Computed values

Q: What does DFT (PBEsol) give for LiRuF6 (R-3, no. 148)?
A: The volume is 13.3 Å³/atom.

Task: estimate the WC result for Al3NPAs (P3m1, no. 156) (at 4 GPa).
Answer: volume 16.9 Å³/atom

Q: What does DFT (PBEsol) give for GaB2AlN3As (Pm)?
A: The volume is 10.3 Å³/atom.

Q: What does GFN1-xTB (tight binding) give for GeSi5 (P3m1, no. 156) (at 0.5 GPa)?
A: The volume is 22.2 Å³/atom.

Task: estimate the PET-OMat-S (machine-learned potential) result for Ga2Al3As4P (R3m, no. 160).
Answer: volume 23.1 Å³/atom

Task: estimate the HSE06 hybrid DFT result for CuAlSeS (Cm).
Answer: volume 20.4 Å³/atom

As measured, Ta2O5 (Pmmm) has a volume of 12.73 Å³/atom (diffraction).
Q: What does DFT (PBEsol) give for Ta2O5 (C2/m) (remark: doubtful: a label or description may not fit the structure that was computed)?
A: The volume is 17.9 Å³/atom.

Task: estimate the r2SCAN meta-GGA result for Ti2WNbRu4 (P4/mmm, no. 123).
Answer: volume 14.9 Å³/atom

Task: estimate the PET-MAD-S 1.6+D3(BJ) (machine-learned potential) result for AuCuGa2Te2Se2 (C2, no. 5).
Answer: volume 25.3 Å³/atom

Task: estimate the PET-OMAD-S (machine-learned potential) result for AgBr3 (R-3m, no. 166).
Answer: volume 30.3 Å³/atom

Q: What does optPBE-vdW give for VRhZn (P4/nmm, no. 129)?
A: The volume is 13.9 Å³/atom.

Task: estimate the MS2 result for CsCO3 (R-3c).
Answer: volume 23.6 Å³/atom

Task: estimate the DFT (PBEsol) result for OsGa3 (P4_2/mnm, no. 136) (-2.4% equibiaxial strain in (001)).
Answer: volume 17.3 Å³/atom

Q: What does DFT (PBEsol) give for MgSc3Pd2 (P4/mmm, no. 123)?
A: The volume is 19.0 Å³/atom.

Q: What does SCAN+rVV10 give for Mg2STe (R3m, no. 160)?
A: The volume is 27.4 Å³/atom.

Task: estimate the HSE03 result for ScCu4In (F-43m).
Answer: volume 14.8 Å³/atom

Task: estimate the r2SCAN+D3(BJ) result for CaClI (C2/m) (-1.5% uniaxial strain along [001]).
Answer: volume 34.1 Å³/atom

Q: What does HSE06 hybrid DFT give for InGa2AlP4 (Pm, no. 6)?
A: The volume is 21.7 Å³/atom.

Q: What does sX-LDA give for BiAsSe3 (R3m, no. 160) (at 2 GPa)?
A: The volume is 23.6 Å³/atom.

Task: estimate the r2SCAN+rVV10 result for TaMo3Se7Te (P3m1) (at 4.5 GPa).
Answer: volume 20.0 Å³/atom

Q: What does optB88-vdW give for KAgCdS2 (P2/c)?
A: The volume is 25.6 Å³/atom.

Task: estimate the HSE06 hybrid DFT result for Y2GaAg (Fm-3m, no. 225).
Answer: volume 23.7 Å³/atom

Q: What does PBEsol+D3(BJ) give for Sn4TeSeS6 (R3m)?
A: The volume is 23.5 Å³/atom.

Task: estimate the r2SCAN meta-GGA result for GaAlPSb (Pmm2, no. 25) (+1% equibiaxial strain in (010)).
Answer: volume 24.9 Å³/atom

Q: What does r2SCAN meta-GGA give for Na2BaSiTe4 (I-42m, no. 121)?
A: The volume is 35.2 Å³/atom.

Q: What does MS-PBEl give for Zr3Ta2Al (Cmmm, no. 65)?
A: The volume is 20.0 Å³/atom.

Q: What does SevenNet-0 (machine-learned potential) give for Mg7ZnSn4 (P-43m, no. 215)?
A: The volume is 25.9 Å³/atom.

Task: estimate the SevenNet-0 (machine-learned potential) result for SrMgAu2Ga2 (P-3m1, no. 164).
Answer: volume 22.0 Å³/atom

Q: What does HSE06 hybrid DFT give for Ga4BP4Sb (R3m, no. 160) (at 3 GPa)?
A: The volume is 19.5 Å³/atom.

Task: estimate the BLYP result for Rb3KS2 (P-4m2, no. 115).
Answer: volume 40.8 Å³/atom

Q: What does HSE06 hybrid DFT give for Fe2Si (P-3m1) (remark: doubtful: the cells may be in different spin or electronic states, so their differences needn't come from the stated change)?
A: The volume is 11.8 Å³/atom.

Q: What does r2SCAN+SOC give for Mo4SnPN2 (P-6m2, no. 187)?
A: The volume is 14.0 Å³/atom.